DFT results

KLi2Bi (R-3m) / GGA-PBEsol (remark: doubtful) / lattice thermal conductivity κL along c at 300 K 0.526 W/(m·K)
ZrMoS4 (Pmmn) / SCAN / theoretical electronic band gap 0.00 eV
Ta2TiC3 (P4/nmm) / PET-OMat-S (machine-learned potential) / formation enthalpy -0.75 eV/atom
Hf2ZrAl (P4/mmm) / HISS / D(E) averaged from about 0.2 eV below to about 0.2 eV above EF 0.657 states/eV per atom / mean Fermi speed 3.325 10⁵ m/s
Mo6SiAs (Pm-3) / HSE / D(E) averaged from about 0.2 eV below to about 0.2 eV above EF 0.435 states/eV per atom
PtSe2 (Fd-3m) / r²SCAN / cell volume per atom 23.9 Å^3/atom [lab value: PtSe2 (P-3m1): volume 20.18 Å³/atom (diffraction)]
Pb2HfSnO6 (R3) / GGA-PBEsol / hole conductivity effective mass (directional harmonic mean) 0.904 mₑ / shear modulus (VRH average) 22.42 GPa / E_Hill 56.08 GPa / C11 152.7 GPa / C12 63.34 GPa
KHI2 (I4/mcm), +3% biaxial strain in the (001) plane / PBEsol+D3(BJ) / energy relative to the unstrained structure 5.237 meV atom⁻¹ / mean in-plane stress σ∥ (positive = tensile) 0.967 GPa
Y2TeSeF2 (C2/m) / GGA-PBEsol (remark: doubtful) / ⟨ε∞⟩ 7.011 / zero-frequency electronic refractive index (directional average) 2.648
MgZnO2 (P3m1), +4.5% uniaxial strain along [0001] / GGA-PBEsol / energy relative to the unstrained structure 8.685 meV atom⁻¹ / σ (uniaxial, tension positive) 6.011 GPa
Zn2GeSiSb2As2 (C2) / r²SCAN / average nearest-neighbor distance around As (CN = 4) 2.468 Å / average nearest-neighbor distance around Sb (CN = 4) 2.596 Å
PtZn5 (P2/m) / PET-OMAD-S (machine-learned potential) / cell volume per atom 13.8 Å^3/atom
CeFeCoP2 (I-4m2) / PBEsol+SOC / D(E) averaged from about 0.4 eV below to about 0.4 eV above EF 1.638 states/eV per atom
CsRbY2O4 (P-6m2) / r²SCAN / static dielectric constant 14.7
TiAl2Si2 (P-3m1) / HSE / D(E) averaged from about 0.2 eV below to about 0.2 eV above EF 0.193 states/eV per atom
4H-SnS2 (P63mc) / HSE06+D3(BJ) / theoretical electronic band gap 2.03 eV [lab value: band gap 2.22 eV (4-layer polytype, optical absorption)]